Tl4Mo5O17 (P-1): calculated and measured properties

Volume. Calculations give 16.42 Å³/atom with r2SCAN. In the lab it is 16.20 Å³/atom (diffraction).